## tetragonal H5 Mg2 Rh1 (No. 107)
DFT-HSE06 results
calculated energy gap: 0.8 eV

## tetragonal Ag5 Li7 Se6 (No. 115)
DFT-HSE06 results
calculated energy gap: 1.8 eV

## tetragonal Ag2 Ba1 S4 Si1 (No. 121)
DFT-HSE06 results
calculated energy gap: 2.0 eV
lab value: band gap 2.32 eV (powder, diffuse reflectance)

## orthorhombic Al5 H4 La4 Si3 (No. 25)
DFT-r2SCAN results
calculated energy gap: 0.0 eV